Calculations on CaFe$_{4}$Sb$_{12}$ (Im$\bar{3}$, #204) with revPBE yield a volume of 23.3 Å^3/atom. Calculations on B2 TmCd with optB88-vdW yield a volume of 24.7 Å^3/atom. When it is measured, the volume is 24.21 Å³/atom (diffraction). With SCAN, we obtain for AlB2-type scandium diboride a volume of 10.0 Å^3/atom. When it is measured, the volume is 10.08 Å³/atom (diffraction). With r²SCAN0, we obtain for Magnéli phase tetravanadium heptoxide a volume of 10.0 Å^3/atom. In the lab, it shows a volume of 10.04 Å³/atom (diffraction). Calculations on molybdenum antimonide (Im$\bar{3}$m, #229) with BEEF-vdW yield a volume of 22.9 Å^3/atom. Calculations on LuNiC2 (Amm2) with revPBE yield a volume of 11.8 Å^3/atom. With r²SCAN+D3, we obtain for cerium orthovanadate (I4$_{1}$/amd, #141) a volume of 14.6 Å^3/atom. In the lab, it shows a volume of 14.83 Å³/atom (diffraction). Calculations on Ba$_{2}$YInTe$_{5}$ (Cmc2$_{1}$, #36) with revTPSS yield a volume of 36.2 Å^3/atom. Measurements on it find a volume of 35.49 Å³/atom (153 K, diffraction). Calculations on alpha-cadmium arsenide (I4$_{1}$/acd, #142) with PET-MAD (a learned potential that was trained on r²SCAN), at its own relaxed structure and not DFT's yield a volume of 25.8 Å^3/atom. Experimentally, it has a volume of 25.36 Å³/atom (100 K, diffraction). With r²SCANh, we obtain for 1T-nickel ditelluride (P$\bar{3}$m1, #164) a volume of 23.2 Å^3/atom. As measured, it has a volume of 22.94 Å³/atom (diffraction). With MS2, we obtain for YCo$_{3}$B$_{2}$ (P6/mmm, #191) a volume of 10.7 Å^3/atom. Experiment gives YCo3B2 (P6/mmm) a volume of 11.18 Å³/atom (diffraction). Calculations on Ba$_{2}$HgS$_{5}$ (Pnma, #62) with vdW-DF2 yield a volume of 30.3 Å^3/atom. When it is measured, the volume is 27.67 Å³/atom (293 K, diffraction). With DFT (PBEsol), we obtain for Pd3P2S8 (P-3m1) a volume of 23.3 Å^3/atom. In experiments on Pd3P2S8 (P-3m1), the volume is 22.54 Å³/atom (diffraction). Calculations on ThSi2-type barium digermanide (I4$_{1}$/amd, #141) with r²SCAN+rVV10 yield a volume of 27.7 Å^3/atom. In the lab, it shows a volume of 27.93 Å³/atom (diffraction). Calculations on high-temperature germanium(IV) sulfide with optB88-vdW yield a volume of 26.1 Å^3/atom. Measurements on GeS2 (P21/c) find a volume of 25.78 Å³/atom (diffraction). With revPBE, we obtain for InI (Cmcm) (remark: it relaxed far from the starting structure) a volume of 63.0 Å^3/atom. As measured, InI (Cmcm) has a volume of 37.20 Å³/atom (diffraction). With DFT (PBE), we obtain for NiSO4 (Cmcm) a volume of 11.1 Å^3/atom. As measured, it has a volume of 10.68 Å³/atom (diffraction). Calculations on stannite-type CZTSe with MS2 yield a volume of 23.0 Å^3/atom. Experimentally, Cu2ZnSnSe4 (I-42m) has a volume of 22.93 Å³/atom (diffraction). Calculations on Na$_{2}$ZnGe$_{2}$Se$_{6}$ (I4/mcm, #140) with revPBE yield a volume of 29.4 Å^3/atom. As measured, it has a volume of 25.62 Å³/atom (293 K, diffraction). Calculations on ReO3-type scandium trifluoride with DFT-LDA yield a volume of 15.7 Å^3/atom. Measurements on ScF3 (Pm-3m) find a volume of 16.15 Å³/atom (300 K, diffraction). Calculations on Zr$_{5}$Ge$_{3}$ (P6$_{3}$/mcm, #193) with BEEF-vdW yield a volume of 20.0 Å^3/atom. Calculations on chalcopyrite silver indium telluride with revPBE+D3 yield a volume of 33.0 Å^3/atom. Measurements on it find a volume of 33.02 Å³/atom (diffraction). With vdW-DF-cx, we obtain for CsInCl$_{3}$ (I4/m, #87) a volume of 31.4 Å^3/atom. Calculations on ScAg$_{2}$ (I4/mmm, #139) with PET-MAD (a learned potential that was trained on r²SCAN), at its own relaxed structure and not DFT's yield a volume of 18.7 Å^3/atom. Calculations on CsCeCdSe$_{3}$ (Cmcm, #63) with r²SCAN+D4 yield a volume of 33.5 Å^3/atom. Experimentally, it has a volume of 32.91 Å³/atom (153 K, diffraction). With DFT (PBE), we obtain for CsCdInTe$_{3}$ (C2/c, #15) a volume of 42.5 Å^3/atom. In experiments on it, the volume is 39.58 Å³/atom (293 K, diffraction). With DFT (r2SCAN), we obtain for A15 trivanadium silicide (Pm$\bar{3}$n, #223) a volume of 12.8 Å^3/atom. As measured, V3Si (Pm-3n) has a volume of 13.15 Å³/atom (diffraction). With revTPSS, we obtain for catangasite (P321, #150) a volume of 12.4 Å^3/atom. As measured, Ca3Ga3TaSi2O14 (P321) has a volume of 12.34 Å³/atom (293 K, diffraction). With optB86b-vdW, we obtain for Na$_{2}$Ti$_{2}$Sb$_{2}$O (I4/mmm, #139) a volume of 20.1 Å^3/atom. When Na2Ti2Sb2O (I4/mmm) is measured, the volume is 20.40 Å³/atom (diffraction). With RPBE, we obtain for BaHo2CuO5 (Pnma) a volume of 14.3 Å^3/atom. Measurements on it find a volume of 13.67 Å³/atom (diffraction). Calculations on monoclinic WO3 (P21/c) with r²SCANh yield a volume of 13.4 Å^3/atom. Measurements on WO3 (P21/c) find a volume of 13.22 Å³/atom (diffraction). Calculations on half-Heusler ZrCoSb (F-43m) with HSEsol yield a volume of 17.8 Å^3/atom.